{"compound": "Fe1 Ni1", "space_group": "I4₁/amd", "system": "(001) slab, 12.4 Å thick film", "method": "PBEsol+SOC", "net moment [μB per atom]": 1.7}
{"compound": "H6HfK2", "space_group": "P-62m, #189", "system": "Rb dopant on a K site, 1 in 12", "method": "DFT-r2SCAN", "substitution energy [eV]": 0.2}
{"compound": "Cl6 Nb1 Rb2", "space_group": "Fm-3m", "system": "(111) slab, 23.0 Å thick film", "method": "r2SCAN+SOC", "remark": "doubtful: it includes the strain energy of another functional's geometry", "surface energy [J/m²]": 0.1}
{"compound": "Bi3 Se1 Te2", "space_group": "P-3m1", "system": "neutral antisite Te on the Se sublattice (Te_Se), simulation box of 36 atoms", "method": "r2SCAN+rVV10", "mean outward shift of the defect site's first shell of neighbours [Å]": 0.090, "largest shift of a host atom [Å]": 0.097}
{"compound": "As2 Ba1 O8 V1", "space_group": "C2/m", "observed": "As2 Ba1 O8 V1 (P21/c): volume = 13.99 Å³/atom (diffraction)", "method": "CHGNet 0.3.0 (machine-learned potential)", "volume [Å³ per atom]": 15}
{"compound": "Eu1 Ir1 Sn2", "space_group": "Cmcm", "system": "(010) slab, 11.0 Å thick film", "method": "DFT-HSE06", "work function [eV]": 2.9}
{"compound": "Ge1 O8 Zr3", "space_group": "I-42m", "system": "Rh at the Zr position (Rh_Zr) (8-fold site), 1 in every 6 substituted", "method": "vdW-DF-cx", "net spin moment of the cell [μB]": 1, "largest spin moment on one atom [μB]": 0.546}
{"compound": "Ag2 Ba1 Mg6", "space_group": "P4/mmm", "system": "In at the Mg position (In_Mg) (site 2 of 3), 2.08% In substitution", "method": "DFT (LDA)", "density of states within about 0.4 eV of the Fermi level [states/eV per atom]": 0.487}
{"compound": "Mo1 Ta3 W1", "space_group": "C2/m", "system": "(010) slab, 6.8 Å thick film", "method": "vdW-DF2", "density of states within about 0.2 eV of the Fermi level [states/eV per atom]": 1.011}
{"compound": "Co1 Ge3 Ni1 Pd2 Zr2", "space_group": "Amm2", "method": "PET-OMat-S (machine-learned potential)", "volume [Å³ per atom]": 16}
{"compound": "YGe2NbO6", "space_group": "Amm2", "system": "(010) surface, 9.3 Å film", "method": "r2SCAN+D3(BJ)-ATM", "ionization potential [eV]": 6.5}
{"compound": "silicon ditelluride (SiTe₂)", "space_group": "C2/c", "system": "In at the Si position (In_Si), 1 in every 12 substituted", "method": "HSE06+D3(BJ)", "substitution energy [eV]": 0.2}
{"compound": "Cu1 Rh1 V6", "space_group": "Pm-3", "system": "neutral Cu vacancy (Vac_Cu), 32-atom cell, μi = μi(pure element)", "method": "DFT-HSE06", "remark": "doubtful: it includes the strain energy of another functional's geometry", "defect formation energy [eV]": 3.0}
{"compound": "Au1 K1 Se1", "space_group": "Cmcm", "system": "(010) slab, 4.1 Å thick film", "method": "DFT-HSE06", "surface energy [J/m²]": 0.2}
{"compound": "MgTiZn2", "space_group": "P4/mmm", "system": "Hg substituting for Zn, 1 in 16", "method": "r2SCAN+D3(BJ)-ATM", "density of states within about 0.4 eV of the Fermi level [states/eV per atom]": 0.532}
{"compound": "BaMgAsH", "space_group": "P3m1", "system": "Se substituting for As, 1 in 9", "method": "DFT-r2SCAN", "substitution energy [eV]": 0.1}
{"compound": "Li2 Na1 Sb1", "space_group": "Fm-3m", "system": "(110) slab, 21.5 Å thick film", "method": "DFT-HSE06", "electron affinity [eV]": 2.6}
{"compound": "Hf3 Ni1 Sb2 Zr3", "space_group": "P31m", "system": "neutral antisite Ni on the Hf sublattice (Ni_Hf), 27-atom cell, μi = μi(pure element)", "method": "DFT-PBEsol", "defect formation energy [eV]": 1.1}
{"compound": "Al1 Ga1 P1 Sb1", "space_group": "P3m1", "system": "neutral antisite Sb on the P sublattice (Sb_P) (site 1 of 3), simulation box of 48 atoms", "method": "DFT-r2SCAN", "mean outward shift of the defect site's first shell of neighbours [Å]": 0.168, "largest shift of a host atom [Å]": 0.200}
{"compound": "Cd2 Mg2 S3 Se1", "space_group": "Cmmm", "system": "neutral Se vacancy (V_Se), simulation box of 32 atoms", "method": "r2SCAN+D3(BJ)-ATM", "calculated widest gap near the Fermi level [eV]": 1.328, "calculated gap between filled and empty levels [eV]": 1.328}
{"compound": "rock-salt indium arsenide", "system": "Li at the In position (Li_In), 1 in every 16 substituted", "method": "DFT-r2SCAN", "lattice constant a [Å]": 5.674, "mean distance from the doped site to its 6 nearest neighbours [Å]": 2.922, "change in volume per atom [%]": -0.529}
{"compound": "Co2 Ni3 Pt2", "space_group": "R3m", "system": "(11-20) slab, 6.5 Å thick film", "method": "DFT-r2SCAN", "mean distance to the nearest neighbour [Å]": 2.402, "distance between the film's outermost nuclei [Å]": 5.358, "shortest distance between two atoms [Å]": 2.279}
{"compound": "Ca1 P4", "space_group": "P2₁/c", "system": "(010) slab, 5.2 Å thick film", "method": "r2SCAN+D3(BJ)-ATM", "ionization potential [eV]": 5.3}
{"compound": "Nb4 Ni1", "space_group": "Fmmm", "system": "(010) slab, 8.6 Å thick film", "method": "vdW-DF-cx", "remark": "doubtful: it includes the strain energy of another functional's geometry", "surface energy [J/m²]": 2.6}
{"compound": "Bi1 Ga1 Sb2 Te6", "space_group": "Cm", "system": "neutral Sb vacancy (V_Sb) (site 2 of 2), 30-atom cell, μi = μi(pure element)", "method": "PET-OMAD-S (machine-learned potential)", "remark": "doubtful: it includes the strain energy of another functional's geometry", "defect formation energy [eV]": 1.7}
{"compound": "MgTiNi2Sb2", "space_group": "I-42d", "system": "Te substituting for Sb, 12.5% Te", "observed": "undoped MgTiNi2Sb2 (alloy, F-43m): band gap = 0.22 eV (thermal activation of electrical conductivity)", "method": "DFT-HSE06", "calculated widest gap near the Fermi level [eV]": 0.434, "calculated gap between filled and empty levels [eV]": 0.000}
{"compound": "Ti4NbAl5", "space_group": "Cm", "system": "neutral Al vacancy (next to 5 Al and 7 Ti), 30-atom cell, from the pure elements", "method": "PET-MAD-S 1.6 (machine-learned potential)", "defect formation energy [eV]": 2.7}
{"compound": "Mg3 S2 Se1", "space_group": "Cc", "system": "(010) slab, 12.2 Å thick film", "method": "DFT (LDA)", "remark": "doubtful: it includes the strain energy of another functional's geometry", "surface energy [J/m²]": 0.6}
{"compound": "TaGaOCl4", "space_group": "C2", "system": "sheet, 3 layers", "method": "DFT-HSE06", "calculated smallest direct gap [eV]": 3.071, "hole mass (harmonic mean over directions) [m_e]": 0.675}
{"compound": "Au1 Pd8 Y3", "space_group": "Cm", "system": "Cu at the Pd position (Cu_Pd) (site 4 of 4), 1 in every 24 substituted", "method": "DFT-HSE06", "density of states within about 0.4 eV of the Fermi level [states/eV per atom]": 0.280}
{"compound": "Co2 Pt1 Rh1", "space_group": "I-4m2", "method": "SevenNet-0 (machine-learned potential)", "remark": "without LO-TO splitting", "top optical phonon [cm⁻¹]": 205}
{"compound": "MgZnBi", "system": "neutral Mg-on-Bi antisite in a sheet, 24-atom cell", "method": "DFT-PBEsol", "remark": "doubtful", "work function [eV]": 3.9}